Computed values

- cubic Li2ZnGe (space group F-43m): SCAN lattice constant a 6.076 Å [experimental value: a = 6.114 Å (diffraction)]
- wolframite InTaO4 (space group P2/c): r²SCAN+rVV10 lattice constant a 4.832 Å, lattice constant b 5.779 Å, lattice constant c 5.154 Å, cell angle β 91.30 degrees [experimental value: a = 4.826, b = 5.775, c = 5.155 Å (wolframite, powder XRD, on the paper's own axes)]
- cubic LiI (lithium iodide) (space group Fm-3m): HSE lattice constant a 6.003 Å [experimental value: a = 6.012 Å (NaCl structure, 298 K)]
- CdCl2 (space group R-3m): GGA-PBEsol lattice constant a 3.820 Å, lattice constant c 18.748 Å [experimental value: a = 3.854 Å (CdCl2 type)]